Task: estimate the vdW-DF3-opt1 result for SrClBr (P4/nmm).
Answer: computed widest gap in the density of states around E<sub>F</sub> 4.153 eV and computed E<sub>LUMO</sub> − E<sub>HOMO</sub> 4.153 eV

Task: estimate the vdW-DF result for KAuBr6 (P-1).
Answer: computed widest gap in the density of states around E<sub>F</sub> 1.069 eV and computed E<sub>LUMO</sub> − E<sub>HOMO</sub> 1.069 eV

Task: estimate the HSE06 hybrid DFT result for SnGe<sub>5</sub>Si<sub>8</sub> (Imm2).
Answer: computed widest gap in the density of states around E<sub>F</sub> 0.640 eV and computed E<sub>LUMO</sub> − E<sub>HOMO</sub> 0.640 eV

Q: What does HSE06 hybrid DFT give for Ni substituting for B in BN (F-43m) (1 in 27) (remark: doubtful)?
A: The computed widest gap in the density of states around E<sub>F</sub> is 2.268 eV.
Measurements on undoped BN (cubic (zincblende), F-43m) find a band gap of 6.0 eV (indirect).

Q: What does HISS give for α-silicon nitride?
A: The computed widest gap in the density of states around E<sub>F</sub> is 6.946 eV and the computed E<sub>LUMO</sub> − E<sub>HOMO</sub> is 6.946 eV.
In experiments on Si3N4 (P31c), the optical gap is 5.6 eV (powder, diffuse reflectance edge).

Q: What does DFT (PBEsol) give for a Li<sub>Mg</sub> center (site 2 of 2) in Mg<sub>2</sub>Zn<sub>5</sub>S<sub>7</sub> (R3m) (sublattice concentration 1/6)?
A: The computed widest gap in the density of states around E<sub>F</sub> is 2.289 eV and the computed E<sub>LUMO</sub> − E<sub>HOMO</sub> is 0.000 eV.

Q: What does HISS give for a P<sub>N</sub> center in antiperovskite Sr<sub>3</sub>NBi (sublattice concentration 1/7)?
A: The computed widest gap in the density of states around E<sub>F</sub> is 1.223 eV and the computed E<sub>LUMO</sub> − E<sub>HOMO</sub> is 1.223 eV.
In the lab, undoped Sr3NBi (Pm-3m) shows a band gap of 0.89 eV (powder, diffuse reflectance).

Task: estimate the DD-r2SCANH result for K<sub>2</sub>WO<sub>3</sub>S (C2/m).
Answer: computed widest gap in the density of states around E<sub>F</sub> 6.423 eV and computed E<sub>LUMO</sub> − E<sub>HOMO</sub> 6.423 eV

Q: What does DFT (PBEsol) give for a Zr<sub>Ba</sub> center (4-fold site) in palmierite-type Ba<sub>3</sub>Nb<sub>2</sub>O<sub>8</sub> (sublattice concentration 1/6) (remark: doubtful: the moment doesn't fit the electron count, so bands are partly filled on this k-mesh)?
A: The computed widest gap in the density of states around E<sub>F</sub> is 3.221 eV and the computed E<sub>LUMO</sub> − E<sub>HOMO</sub> is 0.000 eV.

Q: What does HSEsol give for S substituting for O in SrZnC2O6 (R-3) (16.7% S)?
A: The computed widest gap in the density of states around E<sub>F</sub> is 4.432 eV and the computed E<sub>LUMO</sub> − E<sub>HOMO</sub> is 4.432 eV.

Q: What does HSE06 hybrid DFT give for SnGe<sub>7</sub> (P-4m2)?
A: The computed widest gap in the density of states around E<sub>F</sub> is 0.339 eV and the computed E<sub>LUMO</sub> − E<sub>HOMO</sub> is 0.339 eV.
When SnGe7 (alloy, Fd-3m) is measured, the band gap is 0.49 eV (film, 4 K, photoluminescence peak).

Q: What does AM05 give for a Ca<sub>Y</sub> center in M'-type yttrium tantalate (sublattice concentration 1/4) (remark: doubtful: the moment doesn't fit the electron count, so bands are partly filled on this k-mesh)?
A: The computed widest gap in the density of states around E<sub>F</sub> is 4.072 eV and the computed E<sub>LUMO</sub> − E<sub>HOMO</sub> is 0.000 eV.
Experimentally, YTaO4 (P2/c) has an optical gap of 5.1 eV (at an unstated temperature, from absorption and luminescence, on a powder).

Q: What does HSE06 hybrid DFT give for an O<sub>F</sub> center (site 1 of 3) in CaPdF<sub>5</sub> (C2/c) (5% O-doped)?
A: The computed widest gap in the density of states around E<sub>F</sub> is 2.321 eV and the computed E<sub>LUMO</sub> − E<sub>HOMO</sub> is 2.321 eV.

Task: estimate the HSE06+D3(BJ) result for a P<sub>S</sub> center (site 5 of 10) in W<sub>4</sub>MoS<sub>10</sub> (R3m) (sublattice concentration 1/30) (remark: doubtful).
Answer: computed widest gap in the density of states around E<sub>F</sub> 0.465 eV

Q: What does HSE06 hybrid DFT give for Cl substituting for P (site 1 of 3) in α-Zn3P2 (P42/nmc) (1 in 16)?
A: The computed widest gap in the density of states around E<sub>F</sub> is 0.804 eV and the computed E<sub>LUMO</sub> − E<sub>HOMO</sub> is 0.000 eV.
Experimentally, undoped Zn3P2 (tetragonal, P42/nmc) has a band gap of 1.5 eV (direct).

Q: What does HSE06 hybrid DFT give for MgHgZn<sub>4</sub>Te<sub>6</sub> (Cm)?
A: The computed widest gap in the density of states around E<sub>F</sub> is 1.648 eV and the computed E<sub>LUMO</sub> − E<sub>HOMO</sub> is 1.648 eV.

Q: What does r2SCAN+rVV10 give for Y<sub>2</sub>CN<sub>2</sub>O<sub>2</sub> (P6<sub>3</sub>/mmc)?
A: The computed widest gap in the density of states around E<sub>F</sub> is 4.242 eV and the computed E<sub>LUMO</sub> − E<sub>HOMO</sub> is 4.242 eV.

Q: What does evGW0@r2SCAN give for CN (Pnnm)?
A: The computed widest gap in the density of states around E<sub>F</sub> is 5.947 eV and the computed E<sub>LUMO</sub> − E<sub>HOMO</sub> is 5.947 eV.

Q: What does HSE06 hybrid DFT give for a Si<sub>Sb</sub> center (site 3 of 4) in In<sub>5</sub>Al<sub>2</sub>Sb<sub>7</sub> (Imm2) (sublattice concentration 1/14)?
A: The computed widest gap in the density of states around E<sub>F</sub> is 0.658 eV and the computed E<sub>LUMO</sub> − E<sub>HOMO</sub> is 0.000 eV.

Task: estimate the WC result for a neutral As vacancy (site 3 of 5) in Ga5AlPAs5 (Cm) (36-atom cell).
Answer: computed widest gap in the density of states around E<sub>F</sub> 0.521 eV and computed E<sub>LUMO</sub> − E<sub>HOMO</sub> 0.000 eV

Q: What does HSE06 hybrid DFT give for gallium niobate (I-4)?
A: The computed widest gap in the density of states around E<sub>F</sub> is 6.571 eV and the computed E<sub>LUMO</sub> − E<sub>HOMO</sub> is 6.571 eV.

Task: estimate the HSE06 hybrid DFT result for a Se<sub>O</sub> center (site 3 of 4) in Ba<sub>4</sub>Ti<sub>3</sub>O<sub>10</sub> (Fmm2) (sublattice concentration 1/20).
Answer: computed widest gap in the density of states around E<sub>F</sub> 2.974 eV and computed E<sub>LUMO</sub> − E<sub>HOMO</sub> 2.974 eV

Q: What does DD-RSH-CAM give for a S<sub>i</sub>[0] center in BiSF (P6<sub>3</sub>mc) (24 atoms/cell) (remark: doubtful: the cells may differ in a second way, such as a distortion that only some of them made, so their differences needn't come from the stated change)?
A: The computed widest gap in the density of states around E<sub>F</sub> is 2.348 eV and the computed E<sub>LUMO</sub> − E<sub>HOMO</sub> is 2.348 eV.

Q: What does DD-PBE0 give for a Se<sub>N</sub> center (3-fold site) in CaN<sub>6</sub> (Fddd) (2.08% Se-doped)?
A: The computed widest gap in the density of states around E<sub>F</sub> is 3.784 eV, the computed E<sub>LUMO</sub> − E<sub>HOMO</sub> is 3.784 eV, the total magnetization of the cell is 1 Bohr magnetons and the highest spin moment of any atom is 0.198 Bohr magnetons.